Calculated properties

## Au5Cu3 (P4/mmm, no. 123)
PET-OMAD-S (machine-learned potential) results
remark: without LO-TO splitting
highest phonon wavenumber at q = 0 (without LO–TO splitting): 199 cm⁻¹

## LaCuGa2 (R-3m, no. 166)
DFT-r2SCAN results
remark: without LO-TO splitting
highest phonon wavenumber at q = 0 (without LO–TO splitting): 206 cm⁻¹

## Mg2CuAl (Amm2, no. 38)
DFT-HSE06 results
remark: without LO-TO splitting
highest phonon wavenumber at q = 0 (without LO–TO splitting): 326 cm⁻¹

## SnWS4 (P2/m)
optB88-vdW results
remark: without LO-TO splitting
highest phonon wavenumber at q = 0 (without LO–TO splitting): 353 cm⁻¹

## InBiTe2 (R3m, no. 160)
PET-OMAD-S (machine-learned potential) results
remark: without LO-TO splitting
highest phonon wavenumber at q = 0 (without LO–TO splitting): 117 cm⁻¹

## AgF (silver fluoride) (P63/mmc, no. 194), (0001) in-plane biaxial strain of -2.4%
DFT-HSE06 results
remark: doubtful: it relaxed to a cell whose proportions differ from the given one's by over 8%; without LO-TO splitting
highest phonon wavenumber at q = 0 (without LO–TO splitting): 332 cm⁻¹

## rock-salt ZnO (Fm-3m)
DFT (LDA) results
remark: without LO-TO splitting
highest phonon wavenumber at q = 0 (without LO–TO splitting): 251 cm⁻¹
measured: ZnO (P63mc): highest zone-centre phonon = 552 cm⁻¹ (the silent B1 mode, at 10 K, by inelastic neutron scattering, on a single crystal)

## CdPdAu6 (I4/mmm, no. 139), under an applied pressure of 6 GPa
DFT-PBEsol results
remark: without LO-TO splitting
highest phonon wavenumber at q = 0 (without LO–TO splitting): 179 cm⁻¹